Computed values

Q: What does HSE06 give for hexagonal BaCu [P6₃/mmc]?
A: The density of states within about 0.4 eV of the Fermi level is 0.624 states/eV per atom.

Q: What does HISS give for monoclinic ScGa₂ [P2₁/m]?
A: The density of states within about 0.4 eV of the Fermi level is 0.407 states/eV per atom.

Q: What does PBEsol+DMFT give for orthorhombic Cu₂MnZrTe₄ [Fmm2]?
A: The computed band gap is 0.82 eV.

Task: estimate the HSE06 result for D022 VAl₃.
Answer: density of states within about 0.2 eV of the Fermi level 0.141 states/eV per atom

Experiment gives unstrained Ti2Pd (I4/mmm) a volume of 16.00 Å³/atom (diffraction).
Q: What does PBEsol give for MoSi2-type Ti2Pd [I4/mmm] (-3% biaxial strain in the (100) plane)?
A: The volume is 15.1 Å³/atom.

Q: What does PBEsol give for monoclinic Li₅InO₄ [P2/m]?
A: The energy of formation is -1.86 eV/atom.

Q: What does MS-B86bl give for orthorhombic TiNbN₂ [Pmma]?
A: The density of states within about 0.2 eV of the Fermi level is 0.468 states/eV per atom.

Q: What does r²SCAN+D3(BJ) give for SrHN [I4mm]?
A: The static permittivity is 12.5.

Task: estimate the AM05 result for cubic CrMn₂Ga [Fm3̄m] (remark: doubtful).
Answer: lowest optical phonon at the zone centre (negative if imaginary) 132.6 cm⁻¹

Q: What does PBEsol give for cubic Li₆OTe₂ [Fm3̄m]?
A: The elastic constant C44 is 13.17 GPa, the Poisson's ratio (Hill average) is 0.245, the longitudinal speed of sound in a polycrystal is 3.959 km/s, the transverse speed of sound in a polycrystal is 2.301 km/s and the elastic Debye temperature is 295.7 K.

Measurements on LiI (Fm-3m) find an optical gap of 5.94 eV (lowest exciton peak).
Q: What does DD-r²SCANH give for zinc-blende LiI?
A: The computed band gap is 6.76 eV.

Task: estimate the HSE06 result for VTi2Se4Te2 [C2/m].
Answer: density of states within about 0.2 eV of the Fermi level 0.202 states/eV per atom, spin polarisation near the Fermi level 32.82 % and largest spin moment on one atom 1.724 μB